Computed values

| crystal | symmetry | system | measured | method | remark | result |
|---|---|---|---|---|---|---|
| NiInRh2O6 | R3 | - | - | r²SCAN | - | calculated band gap 0.0 eV |
| PaO(BO3) | Amm2 | - | - | HSE06 | - | calculated least direct gap 5.03 eV |
| Cs17Pr18AuS36 | Amm2 | - | - | HSEsol | - | density 4.60 g/cm³; energy above competing phases 17 meV/atom |
| HfPt3 | R-3m | - | HfPt3 (P63/mmc): formation enthalpy = -513 kJ/mol, or -1.33 eV/atom (298 K) | r²SCAN | - | formation energy -1.2 eV/atom |
| Tl2WO4 | C2/m | (20-1) surface | - | r2SCAN+rVV10 | - | ionization energy 5.7 eV |
| ThOs2P2 | I4/mmm | - | - | r2SCAN+rVV10 | - | bulk modulus 164 GPa |
| CaLaAl3S7 | P21 | - | - | HSE06 | - | volume 24 Å³/atom |
| BaThZr5Pb | Cmcm | - | - | GGA-PBEsol | - | shear modulus 20 GPa; Young's modulus 53 GPa |
| AuC12F23 | P1 | no spin | - | rev-vdW-DF2 | - | density 2.61 g/cm³ |
| Ni5RuAl3Te | P4/nmm | - | - | HSE06 | - | volume 15 Å³/atom |
| CsKSi2 | R3 | - | - | r²SCAN | - | formation energy -0.1 eV/atom |
| BaGa4O7 | C2/c | (31-1) facet | - | r²SCAN | - | surface energy 1.0 J/m2 |
| BaNb2O6 | P-3 | - | - | r²SCAN | - | hole self-trapping energy 0.75 eV; depth of the self-trapped hole's level 2.34 eV |
| La2Zr3RuSn2 | P4/mmm | - | - | r²SCAN | - | volume 27 Å³/atom |
| CsBaLa32As30 | P422 | (110) facet | - | r²SCAN | perhaps lowered by a distortion | surface energy 0.7 J/m2 |
| Fe3Al2Si3 | P-4n2 | - | - | r²SCAN | - | largest atomic moment 1.19 μB; magnetisation 0.00 T |
| MgMoO4 | Cmcm | - | MgMoO4 (C2/m): volume = 13.23 Å³/atom (293 K, diffraction) | r²SCAN | - | volume 13 Å³/atom |
| KZnAs | P4/nmm | - | - | r2SCAN+rVV10 | - | bulk modulus 34 GPa |
| LiCo3O6 | C2/m | - | - | r²SCAN | - | calculated band gap 0.4 eV |
| LaY23UMo3O48 | P1 | - | - | r²SCAN | - | net magnetic moment 0.0 μB/atom |
| AgAu2NbTe4 | P-42m | (111) surface | - | r2SCAN+rVV10 | may be polar | surface energy 0.6 J/m2 |
| Zr5HgCdPbB8 | P3m1 | - | - | r²SCAN | - | volume 14 Å³/atom |
| CsYCdSe3 | Cmcm | (010) facet | - | r2SCAN+rVV10 | - | ionization energy 3.3 eV |
| LiHoGe2Te4 | Pbam | - | - | HSE06 | 4f levels left out | calculated least direct gap 1.19 eV; calculated band gap with spin-orbit coupling 1.13 eV |
| AgCu2VTe4 | P-42m | - | - | r²SCAN | - | shear modulus 15 GPa; Young's modulus 39 GPa |
| Ba2ZnHfO5 | Imma | - | - | r²SCAN | - | net magnetic moment 0.0 μB/atom |
| α-CaSiN2 | - | - | optical gap = 4.5 eV (at an unstated temperature, by diffuse reflectance) | HSE06 | - | calculated band gap 4.8 eV |
| Sc2TeSe2 | Fddd | start: r²SCAN | - | G0W0 from r2SCAN | - | least direct gap by G0W0 from r2SCAN 1.23 eV; excess of the least direct gap over the band gap by G0W0 from r2SCAN 0.00 eV |
| LiBaSrMg2AlN4 | P2_1/m | - | - | DD-RSH-CAM with spin-orbit coupling | - | calculated excess of the least direct gap over the band gap by DD-RSH-CAM 0.19 eV |
| MgNb2Ir2Zn3 | I-42d | (212) facet | - | r²SCAN | may be polar | surface energy 2.1 J/m2 |
| RbHfTa16Bi2 | P4mm | - | - | r²SCAN | - | net magnetic moment 0.0 μB/atom |
| Ni4Al7Se2 | R-3m | (0001) facet, spin-unpolarized | - | r²SCAN | - | work function 6.6 eV |